Calculated properties

TaPdPt2 in Pmmn, no. 59 | PBEsol, at 300 K with vibrations | volume at 300 K with vibrations by PBEsol 15.31 Å³ per atom
LuAu2Si2 in I4/mmm | PBEsol, at 300 K with vibrations | volume at 300 K with vibrations by PBEsol 17.93 Å³ per atom
skutterudite RhSb3 | PBEsol, at 300 K with vibrations | volume at 300 K with vibrations by PBEsol 24.89 Å³ per atom [measured: volume = 24.59 Å³/atom (diffraction)]
NdRe4Si2 in Cmmm, no. 65 | PBEsol, at 300 K with vibrations | volume at 300 K with vibrations by PBEsol 16.81 Å³ per atom
Zr5Ge3B in P63/mcm, no. 193 | PBEsol, at 300 K with vibrations | volume at 300 K with vibrations by PBEsol 17.65 Å³ per atom
NaEr2Hg6 in P6/mmm, no. 191 | PBEsol, at 300 K with vibrations | volume at 300 K with vibrations by PBEsol 23.09 Å³ per atom
Zr5Sn3Si in P63/mcm, no. 193 | PBEsol, at 300 K with vibrations | volume at 300 K with vibrations by PBEsol 20.82 Å³ per atom
Mo6Be2C7 in R-3m, no. 166 | PBEsol, at 300 K with vibrations | volume at 300 K with vibrations by PBEsol 9.47 Å³ per atom
Ga4AlGeSb4 in I-4, no. 82 | PBEsol, at 300 K with vibrations | volume at 300 K with vibrations by PBEsol 27.60 Å³ per atom
Cu3Ge4As7 in C2 | PBEsol, at 300 K with vibrations | volume at 300 K with vibrations by PBEsol 21.49 Å³ per atom
TbPd2PtSi in P4mm, no. 99 | PBEsol, at 300 K with vibrations | volume at 300 K with vibrations by PBEsol 17.51 Å³ per atom
anatase TiO2 in I41/amd | PBEsol, at 300 K with vibrations | volume at 300 K with vibrations by PBEsol 11.42 Å³ per atom [measured: volume = 11.17 Å³/atom (diffraction)]